Computed values

When the (0001) facet of Ti2Zn2N in P-3m1 is calculated with r2SCAN meta-GGA, the γ_surf is 1.3 J/m^2.

When the (100) surface of HfAuAl in F-43m is calculated with r2SCAN meta-GGA, the electron work function is 4.2 eV.

When YRhO3 in Cmcm is calculated with r2SCAN+rVV10, the volume per atom is 11 Å^3/atom.

In experiments on CaTe (Fm-3m), the bulk modulus is 41.8 GPa (high-pressure X-ray diffraction). We ran r2SCAN meta-GGA on rock salt CaTe and found that its bulk modulus B0 is 40 GPa.

We ran r2SCAN meta-GGA on RbInTe2 in I4/mcm and found that its magnetic moment per atom is 0.0 μB/atom.

When K2Mg2(SO4)3 (P213) is measured, the volume is 12.84 Å³/atom (diffraction). When K2Mg2(SO4)3 in P2_13 is calculated with r2SCAN meta-GGA, the volume per atom is 13 Å^3/atom.

We ran HSE06 hybrid DFT on InAl2As3 in Cmc2_1 and found that its computed Eg is 2.1 eV.

When Mo2Ni3Ge in P63/mmc is calculated with r2SCAN meta-GGA, the bulk modulus B0 is 248 GPa.

When the (001) facet of Sr3GeI2 in C2/m (slab: large) is calculated with the study of adsorption in HSE06+D4 (starting from r2SCAN+rVV10's structures), the energy of adsorption of CO from the D4-corrected HSE06 hybrid functional is -0.71 eV.

When PtTi7O16 in P-42m is calculated with r2SCAN meta-GGA, the magnetic moment per atom is 0.0 μB/atom.

When the (331) facet of Pd8Au7In3 in Cmmm is calculated with r2SCAN meta-GGA, the adsorption energy of the undissociated H2 molecule with the r²SCAN meta-GGA is -0.27 eV.

When the (11-20) facet of ZrTiFeNiSb2 in R3m is calculated with r2SCAN+rVV10, the EA (semi-local DFT) is 3.19 eV and the ionization energy (IE) calculated with a semilocal XC functional is 4.25 eV.

We ran r2SCAN+rVV10 on Ba7Ta6O21 in R-3m and found that its computed Eg is 0.0 eV.

When Cs2Ta(O2)ClF4 in Cmc21 is calculated with r2SCAN+rVV10, the G-modulus is 6 GPa and the modulus of elasticity is 16 GPa.

We ran r2SCAN meta-GGA on SrB4N5H in P21/c and found that its largest {hkl} Wulff area fraction is 36 % and its flatness of the equilibrium crystal habit is 1.52.

We ran r2SCAN meta-GGA on CaCd(AsO4)(OH) in Pnnm and found that its bulk modulus B0 is 63 GPa.